First-principles data

ordered In0.5Ga0.5Bi (110) surface (space group C2/m), 4.3-Å-thick slab; HSE12s; density of states within about 0.2 eV of the Fermi level: 0.227 states/eV per atom
Pd5AgZn4 (space group P4/mmm), (101) surface, 11.4 Å film; HSE06; calculated band gap: 0.00 eV
V2MoO6 (space group P42/mnm), (100) surface, 4.7 Å film; PBEsol+DMFT; largest lasting moment of a d shell in the paramagnet: 0.717 μB; largest instantaneous moment of a d shell: 1.673 μB
K3BiO4 (space group P-1), neutral K vacancy (site 1 of 3), 32-atom cell; LDA (remark: doubtful); calculated widest gap near the Fermi level: 1.249 eV
Nb5 S2 (110) surface (space group I4/mmm), 11.8-Å-thick slab; SCAN+rVV10 (remark: doubtful: it includes the strain energy of another functional's geometry); surface energy: 1.78 J/m2
VCuGa2 (space group P4/mmm), neutral Ga-on-V antisite, 32-atom cell; LDA; density of states within about 0.4 eV of the Fermi level: 0.494 states/eV per atom
Se1 Sr6 Te5 (010) surface (space group C2/m), 20.8-Å-thick slab; PBEsol; electron affinity: 2.94 eV
Bi2 Se2 Te1 (space group R3m); rVV10; volume: 31.9 Å³/atom; vs expt.: Bi2 Se2 Te1 (R-3m): volume = 29.43 Å³/atom (diffraction)
Fe4 Ge2 Hf1 (space group P42/mnm), neutral Hf-on-Fe antisite, vs. pure elements, 28 atoms/cell; r²SCAN+rVV10 (remark: doubtful: it includes the strain energy of another functional's geometry); formation energy: 0.14 eV
C2 Cr1 Ta1 (110) surface (space group P4/mmm), 8.6-Å-thick slab; v2-sregTM; calculated band gap: 0.00 eV
Mo1 S8 W1 Zr2 (space group Pm), neutral S vacancy (site 2 of 8), 24-atom simulation cell; HISS; density of states within about 0.4 eV of the Fermi level: 0.229 states/eV per atom
Fe2 La3 Sn7 (space group P2/m); PBEsol; density of states within about 0.4 eV of the Fermi level: 0.748 states/eV per atom; spin polarisation near the Fermi level: -19.45 %; largest spin moment on one atom: 1.154 μB
Hf1 Rh2 Si2 Ti1 (space group Pmn21); PBEsol; formation energy: -1.07 eV/atom
Ga2 Po1 Se4 (space group I4/m); r2SCAN; mean electron effective mass: 0.27 m_e
Ca1 La2 O6 Zr1 (010) surface (space group P21/c), 6.0-Å-thick slab; SG4; electron affinity: 1.69 eV
B1 NpTe; LDA; calculated band gap: 0.00 eV
La2CuSi (space group R3m); PBEsol; elastic Debye temperature: 252.8 K
K2 S7 Se1 Sn4 (space group P1); LC-ωPBE (remark: doubtful: it includes the strain energy of another functional's geometry); energy of mixing from KSn2Se4 and KSn2S4 in the Cm structure: -0.717 meV/atom
V2WPd12 (space group I4/m); PET-OMat-S (machine-learned potential); elastic constant C44: 102.9 GPa; highest zone-centre vibration of the computed cell: 213.9 cm⁻¹; energy of mixing from VPd4 and WPd4 in the I4/m structure: 1.667 meV/atom; Poisson's ratio (Hill average): 0.336; longitudinal speed of sound in a polycrystal: 4.856 km/s; transverse speed of sound in a polycrystal: 2.416 km/s
Co1 Fe4 Ni1 Pd2 (110) surface (space group P4mm), 9.4-Å-thick slab; PBEsol; work function: 4.74 eV
Ge2 La1 Pd4 (001) surface (space group P42/mnm), 9.8-Å-thick slab; MS-B86bl (remark: doubtful: it includes the strain energy of another functional's geometry); surface energy: 1.40 J/m2
Ag1 S2 Se1 Y4 (space group P2/m), substitutional Te on the S site (site 2 of 2), 1 out of 8; MS0 (remark: doubtful: it includes the strain energy of another functional's geometry); substitution energy: 1.57 eV
Ba1 S1 Se5 Ta2 (space group Cm); optB88-vdW (remark: doubtful); mean electron effective mass: 0.80 m_e
Co1 F2 (space group Pa-3), neutral F vacancy, 24-atom simulation cell; HISS (remark: not the ground state); net spin moment of the cell: 23 μB; largest spin moment on one atom: 2.759 μB
Al3 Co2 Pt1 (space group P2/m); r²SCAN+rVV10; density of states within about 0.4 eV of the Fermi level: 0.418 states/eV per atom
Ca1 Rh1 Si1 (100) surface (space group P4/nmm), 8.2-Å-thick slab; rev-vdW-DF2 (remark: doubtful: it includes the strain energy of another functional's geometry); surface energy: 1.36 J/m2
ilmenite-type ZnSnO3, substitutional Be on the Zn site, 1 out of 8; PBEsol; substitution energy: -1.31 eV
wolframite-type GaTaO4 (010) surface, 11.2-Å-thick slab; r²SCAN+rVV10; electron affinity: 4.19 eV
RbNaTeBr6 (space group P312); PBEsol; formation energy: -1.11 eV/atom
Bi3 Sb3 Se2 Te7 (space group Cm), substitutional P on the Se site (next to 1 Bi and 2 Sb), 1 out of 6; r²SCAN+rVV10 (remark: doubtful: it includes the strain energy of another functional's geometry); substitution energy: 1.31 eV
In1 S2 Sb3 Te4 (space group P1); r²SCAN+D3(BJ); calculated smallest direct gap: 0.908 eV
La6PSb5 (space group C2/m), (010) surface, 20.3 Å film; PBEsol; density of states within about 0.2 eV of the Fermi level: 0.297 states/eV per atom